Simulation summary

Calculations on Mn3P [P6322] with rMS-RPBEl (remark: not the ground state) yield a volume of 13.3 Å³/atom. In the lab, Mn3P (I-4) shows a volume of 12.13 Å³/atom (diffraction).

Calculations on scandium iron carbide (ScFeC2) [P4/nmm] with WC yield a volume of 10.0 Å³/atom.

With PET-MAD-S 1.6 (machine-learned potential), we obtain for lead beryllium cadmium selenide (Pb2BeCd3Se6) [P3m1] an energy of formation of -0.59 eV/atom.

Calculations on hafnium indium carbide MAX phase with PET-OMat-S (machine-learned potential) yield an energy of formation of -0.74 eV/atom.

With r2SCAN, we obtain for In3Ga5As7Sb [Pm] an energy of formation of -0.35 eV/atom.

Calculations on strontium calcium gallium phosphide (Sr2CaGa2P4) [P1] (under uniaxial strain of +1.5% in the [100] direction, other dimensions fixed) with PBEsol yield a mean electron mass of 0.39 m_e.

Calculations on SiC2N4 [Pn-3m] with GW (G0W0@HSE06) (remark: doubtful: the step to a band edge, which was taken from another method's bands, may not hold here) yield a calculated band gap of 6.71 eV.

Calculations on CsMg4SbP2 [P4/mmm] with mBEEF yield an energy of formation of -0.69 eV/atom.

Calculations on Fe2Co2Cu5Au3 intermetallic [Cm] ((001) plane strained biaxially by -0.5%) with PBEsol yield a density of states within about 0.4 eV of the Fermi level of 0.644 states/eV per atom, a spin polarisation near the Fermi level of -51.69 %, a largest spin moment on one atom of 2.772 μB, an energy relative to the unstrained cell of 0.343 meV/atom and a mean in-plane stress, positive in tension of -0.927 GPa.

Calculations on C46H44N6Se2 [P-1] with rVV10 yield a density of 1.468 g/cm³, a mean distance to the nearest neighbour of 1.162 Å, a lattice constant a of 9.604 Å, a lattice constant b of 9.994 Å, a lattice constant c of 10.89 Å and a mean distance from the Se site to its first shell of neighbours of 1.829 Å.

Calculations on CoIr2Ge4 [C2/m] with AM05 (remark: doubtful: it includes the strain energy of another functional's geometry) yield an energy of formation of -0.28 eV/atom.

With HSE06, we obtain for α-PbO2-type germania a calculated band gap of 4.06 eV. In the lab, GeO2 (amorphous) shows an optical gap of 5.6 eV (absorption edge, fused glass).